Simulation summary

According to DFT-PBEsol, rhombohedral Sb (pressurized to 6 GPa) has a volume of 27 Å³ per atom. Measurements on Sb (R-3m) at ambient pressure find a volume of 29.96 Å³/atom (4 K, diffraction).
According to DFT-PBE, W3Ta2 (Fmmm) has a volume of 17 Å³ per atom.
According to DFT-PBEsol, BaTiO3 (Amm2) has a volume of 13 Å³ per atom. In experiments on BaTiO3 (Amm2), the volume is 12.87 Å³/atom (diffraction).
At the DFT-PBE level, AgCu3Ni2Sn2 (R3m) (at 10 GPa) shows a volume of 14 Å³ per atom.